We ran PET-OMat-S (machine-learned potential) on Ta3CN2 (Amm2) (+2.4% uniaxial strain along [100]) and found that its E$_{strained}$ − E$_{unstrained}$ is 11.58 meV atom⁻¹ and its σ (uniaxial, tension positive) is 12.91 GPa.
When Na$_2$InCl$_3$ (P-3m1) is calculated with GGA-PBEsol, the average volume per atom is 24.5 Å³ per atom.
We ran GGA-PBEsol on FeAlF$_5$ (Immm) (under uniaxial strain of +0.75% in the [010] direction) and found that its average volume per atom is 12.0 Å³ per atom. When unstrained FeAlF5 (Immm) is measured, the volume is 11.71 Å³/atom (diffraction).
We ran rigid-ion Morse (force field) on monoclinic zirconium oxide (P2$_1$/c) (-1.5% equibiaxial strain in (001)) and found that its average volume per atom is 11.7 Å³ per atom. When unstrained ZrO2 (P21/c) is measured, the volume is 11.73 Å³/atom (298 K, diffraction).
When Ge$_2$BiSb$_3$Se$_8$ (C222) is calculated with GGA-PBE, the average volume per atom is 27.0 Å³ per atom.
When Mg$_3$ZnO$_4$ (C2/m) is calculated with MACE-MPA-0 (machine-learned potential), the enthalpy of formation is -2.49 eV per atom.
We ran r²SCAN+D3(BJ) on WSTe (Pm) (under uniaxial strain of -2% in the [010] direction) and found that its average volume per atom is 22.1 Å³ per atom.
When Mo4SeS7 (Cm) (+2.25% biaxial strain in the (001) plane) is calculated with GFN1-xTB (tight binding) (remark: doubtful: it relaxed to a cell whose proportions differ from the given one's by over 8%), the average volume per atom is 18.2 Å³ per atom.
When LaYTa$_2$O$_8$ (P2) (+2% equibiaxial strain in (010)) is calculated with MACE-MPA-0 (machine-learned potential), the average volume per atom is 13.6 Å³ per atom.
We ran PET-OMat-S+D3(BJ) (machine-learned potential) on Sc$_3$Al$_2$N$_5$ (R-3m) (+0.8% equibiaxial strain in (0001)) and found that its E$_{strained}$ − E$_{unstrained}$ is 2.104 meV atom⁻¹ and its half-trace of the in-plane stress tensor (compression negative) is 4.143 GPa.
When delta-molybdenum mononitride (P6$_3$mc) (-2% equibiaxial strain in (0001)) is calculated with PET-MAD-S 1.6 (machine-learned potential), the E$_{strained}$ − E$_{unstrained}$ is 11.30 meV atom⁻¹ and the half-trace of the in-plane stress tensor (compression negative) is -9.391 GPa.
We ran PET-OMAD-S (machine-learned potential) on Zn₂AsBr (R3m) (+2.25% [11-20] uniaxial strain) and found that its lowest zone-center optical phonon frequency (negative if imaginary) is 37.56 cm^-1.
When Co$_9$Pd$_5$ (P3m1) is calculated with EAM (force field), the average volume per atom is 12.6 Å³ per atom.
When HfTiN$_2$ (P3m1) is calculated with GGA-PBE, the average volume per atom is 10.7 Å³ per atom.
We ran GGA-PBEsol on RuRhAl$_2$ (P4/mmm) and found that its average volume per atom is 13.1 Å³ per atom.
We ran LDA on NaYPb$_2$O$_6$ (P4/mmm) (remark: doubtful) and found that its density of states within about 0.2 eV of the Fermi energy is 0.066 states/eV per atom.